DFT results

crystal, space group, case, method, remark, result, expt.
In2AlSb3, "Cmc2_1, orthorhombic", "germanium atom occupying an aluminum lattice site, 1 in 4", PBEsol, -, lattice parameter a 5.913 Å; unit-cell edge length b 6.115 Å; unit-cell parameter c 17.11 Å; average distance from the dopant site to its 8 nearest neighbors 3.138 Å; relative change in mean atomic volume 0.301 %, -
Fe2Co2Pd, "I4/mmm, tetragonal", -, PBEsol, -, lattice parameter a 2.783 Å; unit-cell parameter c 15.13 Å; density 9.522 g/cm³; mean nearest-neighbour distance 2.421 Å; minimum interatomic distance 2.371 Å, -
Mn3Fe3Ni, "R3m, rhombohedral", -, PBEsol, doubtful, lattice parameter a 3.953 Å; unit-cell parameter c 16.92 Å, -
isoferroplatinum (FePt3), -, "hafnium atom occupying a platinum lattice site, 1 in 24", PBEsol, not the ground state, lattice parameter a 3.869 Å; average distance from the dopant site to its 12 nearest neighbors 2.753 Å; relative change in mean atomic volume 0.867 %, -
Ca8Pt5Au, "I-4, tetragonal", "cadmium atom occupying a calcium lattice site (3-fold site), 1 in 16", r2SCAN, -, lattice parameter a 8.735 Å; unit-cell parameter c 8.714 Å; average distance from the dopant site to its 3 nearest neighbors 2.849 Å; relative change in mean atomic volume -1.568 %, -
MgHgZn2Te4, R3m, "In substituting for Zn (site 2 of 2), 1 in 8", r2SCAN, -, lattice parameter a 4.510 Å; unit-cell parameter c 44.07 Å; average distance from the dopant site to its 4 nearest neighbors 2.894 Å; relative change in mean atomic volume 2.619 %, -
cubic perovskite BaMoO3, Pm-3m, "Sc substituting for Ba, 14.3% Sc", r2SCAN, doubtful: the cell's symmetry or starting geometry may have kept it from a lower structure, lattice parameter a 4.017 Å; average distance from the dopant site to its 12 nearest neighbors 2.755 Å; relative change in mean atomic volume -1.603 %, -
UV2O6, "P-31m, trigonal", "indium atom occupying a vanadium lattice site, 1 in 6", PBEsol, -, lattice parameter a 5.009 Å; unit-cell parameter c 4.776 Å; average distance from the dopant site to its 6 nearest neighbors 2.136 Å; relative change in mean atomic volume 2.672 %, -
ordered GaP0.75As0.25, "R3m, rhombohedral", "silicon atom occupying a gallium lattice site (site 6 of 8), 1 in 24", r2SCAN, -, lattice parameter a 3.893 Å; unit-cell parameter c 75.97 Å; average distance from the dopant site to its 4 nearest neighbors 2.280 Å; relative change in mean atomic volume -0.331 %, -
SrBi2O4, "C2/m, monoclinic", -, rVV10, -, lattice parameter a 19.34 Å; unit-cell edge length b 4.398 Å; unit-cell parameter c 6.104 Å; angle between the a and c axes of the conventional cell 94.07 deg, "a = 19.301, b = 4.356, c = 6.105 Å (X-ray powder diffraction, on the paper's own axes)"
Sr2Pd3AuGa4, "P-4m2, tetragonal", -, r2SCAN, -, lattice parameter a 4.511 Å; unit-cell parameter c 9.986 Å, -
Sc6Te2Se, "C2/m, monoclinic", -, r2SCAN, -, lattice parameter a 11.53 Å; unit-cell edge length b 3.856 Å; unit-cell parameter c 9.246 Å, -
Ca2Pt4ZnSn3, "C222, orthorhombic", "cadmium atom occupying a tin lattice site (4-fold site), 1 in 9", PBEsol, -, lattice parameter a 5.885 Å; unit-cell edge length b 5.887 Å; unit-cell parameter c 11.85 Å; average distance from the dopant site to its 4 nearest neighbors 2.710 Å, -
TiAl3-type VPt3, -, "cadmium atom occupying a vanadium lattice site, 1 in 8", r2SCAN, doubtful, lattice parameter a 3.877 Å; unit-cell parameter c 7.926 Å; average distance from the dopant site to its 12 nearest neighbors 2.826 Å; relative change in mean atomic volume 1.172 %, -
Pb5SnS3Se3, "P3m1, trigonal", "arsenic atom occupying a sulfur lattice site (site 2 of 3), 16.7% As", r2SCAN, -, lattice parameter a 4.256 Å; unit-cell parameter c 21.11 Å; average distance from the dopant site to its 6 nearest neighbors 2.946 Å; relative change in mean atomic volume -0.331 %, -
Mn2Co4AlGe, R-3m, -, r2SCAN, -, lattice parameter a 4.011 Å; unit-cell parameter c 19.65 Å, -
ordered In0.5Ga0.5Sb, "R3m, rhombohedral", -, r2SCAN, -, lattice parameter a 4.486 Å; unit-cell parameter c 44.11 Å, -
Pd4Sn, "Fdd2, orthorhombic", -, r2SCAN, -, lattice parameter a 9.657 Å; unit-cell edge length b 13.60 Å; unit-cell parameter c 4.879 Å; density 11.29 g/cm³; mean nearest-neighbour distance 2.692 Å; minimum interatomic distance 2.677 Å, -
β-MoSi2, P6222, "V substituting for Mo, 1 in 9", r2SCAN, -, lattice parameter a 4.590 Å; unit-cell parameter c 6.527 Å; average distance from the dopant site to its 10 nearest neighbors 2.580 Å; relative change in mean atomic volume -0.665 %, -
YPdGa2Al4, "P4/mmm, tetragonal", -, r2SCAN, -, lattice parameter a 4.174 Å; unit-cell parameter c 8.294 Å, -
Ag3BiS2Se2, "P1, triclinic", -, r2SCAN, -, lattice parameter a 5.945 Å; unit-cell edge length b 5.985 Å; unit-cell parameter c 7.281 Å; density 5.907 g/cm³; mean nearest-neighbour distance 2.541 Å; mean Bi–neighbor distance (4 nearest neighbors) 2.638 Å, -
La8P3Se5, "R-3m, rhombohedral", -, r2SCAN, -, lattice parameter a 8.594 Å; unit-cell parameter c 21.22 Å, -
L12 Ag3In, -, "rhodium atom occupying a silver lattice site, 1 in 24", r2SCAN, -, lattice parameter a 4.173 Å; average distance from the dopant site to its 12 nearest neighbors 2.915 Å; relative change in mean atomic volume -0.826 %, -
NbVMo3, Cmcm, -, r2SCAN, -, lattice parameter a 4.441 Å; unit-cell edge length b 15.72 Å; unit-cell parameter c 4.442 Å; density 9.243 g/cm³; mean nearest-neighbour distance 2.698 Å; minimum interatomic distance 2.682 Å, -
Ca2La2Ru, "P2/m, monoclinic", "nickel atom occupying a ruthenium lattice site, 1 in 6", r2SCAN, "doubtful: the cells may differ in a second way, such as a distortion that only some of them made, so their differences needn't come from the stated change", lattice parameter a 5.509 Å; unit-cell edge length b 5.442 Å; average distance from the dopant site to its 6 nearest neighbors 2.842 Å; relative change in mean atomic volume 0.445 %, -
PtPdNi2, -, "(11-20) film, about 8 Å thick", PBEsol, -, lattice parameter a 4.620 Å; unit-cell edge length b 8.499 Å; mean nearest-neighbour distance 2.497 Å; vertical distance between the top and bottom atoms 6.700 Å, -
Ti2In5, "P4/mbm, tetragonal", "tantalum atom occupying a titanium lattice site, 1 in 8", r2SCAN, -, lattice parameter a 10.03 Å; unit-cell parameter c 2.987 Å; average distance from the dopant site to its 12 nearest neighbors 3.015 Å; relative change in mean atomic volume -0.080 %, -
Al7P3As4, R3m, "Ge substituting for Al (site 2 of 7), 1 in 21", r2SCAN, -, lattice parameter a 3.961 Å; unit-cell parameter c 67.82 Å; average distance from the dopant site to its 4 nearest neighbors 2.476 Å; relative change in mean atomic volume 0.408 %, -
Ta3TiC4, -, "(11-20) surface slab, about 8 Å thick ({110} on the underlying cubic axes)", PBEsol, -, lattice parameter a 5.402 Å; unit-cell edge length b 10.32 Å; mean nearest-neighbour distance 2.117 Å; vertical distance between the top and bottom atoms 6.299 Å, -
Nb2Pt9Al, "P4/mmm, tetragonal", -, r2SCAN, -, lattice parameter a 3.948 Å; unit-cell parameter c 11.86 Å, -
AgZnGa, -, "(11-20) film, about 9 Å thick", PBEsol, -, lattice parameter a 5.060 Å; unit-cell edge length b 6.459 Å; mean nearest-neighbour distance 2.625 Å; vertical distance between the top and bottom atoms 7.362 Å, -
NbCrP, "P-62m, hexagonal", -, PBEsol, -, lattice parameter a 6.375 Å; unit-cell parameter c 3.338 Å; density 7.459 g/cm³; mean nearest-neighbour distance 2.416 Å; minimum interatomic distance 2.299 Å, -